formula  symmetry  case  functional  remark  top optical phonon [cm-1]  observed
Cs2SeI4  I4/mmm  -  LDA  without LO-TO splitting  156  -
brownmillerite Sr2In2O5  -  uniaxial strain ε = -0.8% along [100]  r²SCAN  without LO-TO splitting  682  -
Na3HF2  Immm  -  LDA  without LO-TO splitting  843  -
zinc-blende CuO  -  -  MACE-MPA-0 (machine-learned potential)  without LO-TO splitting  294  CuO (monoclinic tenorite, C2/c): highest zone-centre phonon 633.5 cm⁻¹ (powder, in situ Raman)
intermetallic LuCoZn  Imma  -  GGA-PBEsol  without LO-TO splitting  283  -
HgCN2  P21/c  +3% biaxial strain in (010), no Poisson relaxation  r2SCAN+rVV10  without LO-TO splitting  2107  -
Y3ZnAl3Si2 (yttrium zinc aluminum silicide)  P-62m  -  PET-OMat-S (machine-learned potential)  without LO-TO splitting  282  -
BeAgVO4 (beryllium silver vanadium oxide)  I-4  -  GGA-PBEsol  without LO-TO splitting  875  -